Task: estimate the r²SCAN result for Mn3Al9Ge [P63/mmc].
Answer: mean atomic volume 14.7 A^3/atom

Task: estimate the HSE06 result for Ag24TeS7F8 [R3].
Answer: calculated band-gap energy 0.84 eV

Q: What does r²SCAN give for CrFe11Si4 [R-3m]?
A: The shear modulus μ is 74 GPa and the tensile modulus is 196 GPa.

In experiments on Cd2P3Cl (Cc), the volume is 22.13 Å³/atom (diffraction).
Q: What does r2SCAN+rVV10 give for Cd2P3Cl [C2/c]?
A: The mean atomic volume is 22.1 A^3/atom.

Q: What does revTPSS give for Tm2Co3Os [P6_3/mmc] (remark: 4f moments left out; the magnetic order is undecided)?
A: The total magnetic moment per atom is 0.00 μB per atom.

Q: What does the study of doping limits (r2SCAN+rVV10, against HSE06's band edges) give for Cu2MgSnTe4 [I-42m]?
A: The n-type Fermi-level limit below E_C is 0.50 eV, the p-type doping limit relative to the valence band maximum is -0.02 eV and the larger of the doping-limit offsets E_C − E_lim(n) and E_lim(p) − E_V is 0.50 eV.

Q: What does r²SCAN give for Hf3BN2 [Immm]?
A: The mean atomic volume is 12.3 A^3/atom.

Task: estimate the r2SCAN+U result for the C interstitial in low-temperature orthorhombic La2NiO4.
Answer: binding energy of a single interstitial C atom -3.94 eV, volume change on inserting one C atom 9.8 Å3 and total magnetic moment of the cell with one extra C atom relative to the pristine cell 0.00 Bohr magnetons